Simulation summary

* Ni31Si12 (P321): HSE06+D3 atomic volume 10 Å³ per atom [measured: volume = 11.01 Å³/atom (diffraction)]
* pyrite-type OsS2 (Pa-3, No. 205), at the r²SCAN equilibrium geometry: HLE17 calculated minimum direct energy gap 0.70 eV
* otavite (CCdO3), at the r²SCAN equilibrium geometry: AFQMC, under hydrostatic pressure (remark: in a supercell of 10 atoms, carried to the infinite crystal by the RPA) B0 106 GPa [measured: bulk modulus = 98 GPa (powder, 295 K, X-ray P-V data to 7.3 GPa)]
* half-Heusler MnNiSb: PBEsol lattice parameter a 5.817 Å [measured: a = 5.92 Å (C1_b half-Heusler)]
* brucite H2MgO2 (P-3m1, No. 164): r2SCAN+rVV10 elastic tensor component C33 79.5 GPa, elastic tensor component C44 31.8 GPa, elastic tensor component C66 63.4 GPa [measured: C33 = 46.3 GPa (brucite, trigonal, single crystal, 300 K, Brillouin scattering), C44 = 21.7 GPa (brucite, trigonal, single crystal, 300 K, Brillouin scattering)]
* CoTa2O6 (P42/mnm): B3LYP calculated minimum direct energy gap 4.22 eV [measured: band gap = 3.22 eV (trirutile, powder, UV-Vis diffuse reflectance)]
* B2Bi2O7Zn (Pba2, No. 32): r2SCAN0 heat of formation -1.9 eV atom⁻¹
* B3NaO5 (P21/c, No. 14): MS2 heat of formation -2.4 eV atom⁻¹ [measured: formation enthalpy = -2299.1 kJ/mol (monoclinic, 298 K)]